DFT results

α-GeSe, freestanding sheet, 2 layers
functional: DFT (LDA)
electron affinity: 3.94 eV
expt.: GeSe (Pnma): electron affinity = 4.27 eV (ionisation energy less the band gap)

ordered PtSe0.75S0.75Te0.5, freestanding sheet
functional: DFT (LDA)
remark: doubtful
electron affinity: 4.95 eV

PbCdSeTe (R3m), (11-20) surface, 6.4 Å film
functional: DFT-r2SCAN
electron affinity: 3.18 eV

Cd2MgSe3 (I-4m2), (100) surface, 4.3 Å film
functional: DFT-PBEsol
electron affinity: 3.77 eV

ordered In0.75Al0.25P (P3m1), (11-20) surface, 8.1 Å film
functional: HSE06@PBE
electron affinity: 3.45 eV

Mg4ZnO5 (Immm), (010) surface, 6.3 Å film
functional: DFT (LDA)
electron affinity: 2.59 eV

alpha-CdSO4, (1 0 0) surface, 9.9 Å film
functional: DFT-HSE06
electron affinity: 4.29 eV

ordered Sb2Se1.5Te1.5, freestanding sheet
functional: PBEsol+D3(BJ)
remark: doubtful
electron affinity: 4.11 eV

GaSb, (110) slab, about 13 Å thick
functional: DFT-PBEsol
electron affinity: 4.16 eV

In2GaSb3 (Imm2), (1 0 0) surface, 9.0 Å film
functional: DFT-PBEsol
electron affinity: 3.92 eV

Ga3PAs2 (Imm2), (1 0 0) surface, 3.9 Å film
functional: revPBE+D3(BJ)
electron affinity: 3.52 eV

ScBiSb2Te6, freestanding sheet
functional: DFT-r2SCAN
remark: doubtful
electron affinity: 4.57 eV